DFT results

- ordered Mg0.5Cd0.5O (#123): LDA (VWN) (remark: doubtful: it includes the strain energy of another functional's geometry) ΔH_mix relative to MgO (Fm-3m) and CdO (Fm-3m) 136.2 meV per atom
- MgZn2O3 (#156), neutral hydrogen interstitial, simulation box of 36 atoms: DFT-PBE largest atomic shift in the host crystal 0.803 Å
- CoSe (P63/mmc), (11-20) surface, 5.3 Å film: DFT-r2SCAN DOS near EF (about ±0.4 eV) 0.746 states/eV per atom
- B2S2Te (#109), substitutional germanium on the boron site, 1-in-12 replacement: DFT-PBE lattice parameter a 6.339 Å, c lattice constant 9.043 Å, ⟨dNN⟩ (dopant site, 3-fold coordination) 2.465 Å, relative change in mean atomic volume 6.293 %
- titanium disulfide (TiS2) (#29), (100) surface, slab thickness = 12.2 Å: DFT-PBE EA 3.99 eV
- TiPtSi2 (#26): PET-OMat-S (machine-learned potential) bulk elastic modulus 137 GPa
- ferroelectric lithium niobate (11-20) (#161), slab thickness = 10.1 Å: HSE06@PBE calculated lowest direct bandgap 5.080 eV [expt.: bulk LiNbO3 (R3c): smallest direct gap 3.9 eV (single crystal, 298 K, direct transition)]
- ordered Sn0.5Ge0.5Se2, 2D form: DFT-PBE lattice parameter a 3.747 Å, b-axis length 6.503 Å, thickness t measured between outermost atomic centres 3.140 Å
- ordered In0.5Al0.5N (#160), substitutional tin on the indium site, 1-in-7 replacement: DFT-PBEsol ΔE_sub 0.66 eV
- ZrTiGe2Si2 (#5): DFT-PBEsol lattice parameter a 5.019 Å, b-axis length 8.569 Å, c lattice constant 5.080 Å
- dibarium nitride (Ba2N) (#166), (11-20) surface, slab thickness = 7.9 Å: DFT (LDA) (remark: doubtful) DOS near EF (about ±0.2 eV) 0.192 states/eV per atom
- BaSrAlNbO6 (#139): DFT-PBEsol (remark: doubtful) directional harmonic mean hole mass ⟨1/mh*⟩⁻¹ 1.407 m_e
- Ge6TeSe5 (#8), neutral germanium vacancy (site 3 of 4), 36-atom supercell, referenced to the pure elements: DFT-PBE (remark: doubtful: it includes the strain energy of another functional's geometry) formation energy E_f 0.35 eV
- chromium silicon telluride (CrSiTe3) (#148), 2D form, 2-layer: vdW-DF-cx calculated band gap 0.57 eV [expt.: bulk CrSiTe3 (layered rhombohedral R-3): band gap 0.4 eV (single crystal, 300 K, UV-visible absorption)]
- ordered HfTe1.5S1.5 (#6): PBE+D3(BJ) ΔHf -0.95 eV atom⁻¹
- MnFe6 (001) (#12), slab thickness = 21.6 Å: DFT-PBEsol (remark: doubtful) DOS near EF (about ±0.2 eV) 1.792 states/eV per atom
- CsRbY2Cd2N4 (#16): optB88-vdW (remark: doubtful: the cell and its end members may not have kept one structure) ΔH_mix relative to RbYCdN2 (P222) and CsYCdN2 (P222) 4.547 meV per atom
- Ta2NbN3 (#190): DFT-r2SCAN DOS near EF (about ±0.4 eV) 0.101 states/eV per atom
- W2MoGe2Si4 (Fmm2), (100) surface, 6.9 Å film: PET-OMAD-S (machine-learned potential) surface energy per unit area 2.02 J m⁻²
- CdTlIn3As4Se (#160): DFT-PBE ΔHf -0.23 eV atom⁻¹
- Ga5P2Bi3 (Imm2): DFT-PBE lattice parameter a 4.263 Å, b-axis length 21.64 Å, c lattice constant 6.027 Å
- PbCdTe2 (#166), neutral lead vacancy, simulation box of 28 atoms: DFT-PBEsol (remark: doubtful) DOS near EF (about ±0.4 eV) 0.314 states/eV per atom
- ordered GaTe0.5Se0.5 (#160), 2D form, 4-layer: r²SCAN+D3(BJ)-ATM (remark: doubtful) EA 3.65 eV
- TaWS2Se2 (P3m1), I substituting for Se (next to 3 W), 1 in 8: LAK (remark: doubtful: the average over energy may be far from the value at the Fermi level itself, and can even change the other way) DOS near EF (about ±0.4 eV) 0.337 states/eV per atom
- In2GaAl2As5 (11-20) (#160), slab thickness = 8.3 Å: DFT-PBEsol ionization potential 5.15 eV
- Ni3AgAl4 (#65): DFT (LDA) DOS near EF (about ±0.4 eV) 0.324 states/eV per atom
- In8Se5S3 (Cm), sheet, 1 layer: PET-OMAD-S+D3(BJ) (machine-learned potential) cleavage energy 0.48 J m⁻²
- LiAgO (#139): DFT-PBE lattice parameter a 9.278 Å, c lattice constant 3.815 Å, ρ 5.291 g cm⁻³, mean nearest-neighbour (NN) spacing 1.999 Å, mean interatomic distance between oxygen and its 6 nearest neighbouring atoms 2.049 Å
- Hf2TiCN2 (#164), neutral titanium vacancy, 24-atom supercell, referenced to the pure elements: DFT (LDA) (remark: doubtful: it includes the strain energy of another functional's geometry) formation energy E_f 4.42 eV
- Cu4OSe (#215): MACE-MPA-0 (machine-learned potential) ΔHf -0.18 eV atom⁻¹
- zinc-blende InSb (F-43m), (110) surface, 6.9 Å film: HSE06+D3(BJ) ionization potential 4.93 eV [expt.: ionisation energy 4.77 eV (single crystal, (110) face, 300 K, p-type, 5e14 cm-3, photoelectric emission)]
- CoNiSi2 (100) (#31), slab thickness = 4.8 Å: DFT-PBE mean nearest-neighbour (NN) spacing 2.243 Å, vertical distance between the film's topmost and bottommost nuclei 3.067 Å, minimum nearest-neighbour distance 2.225 Å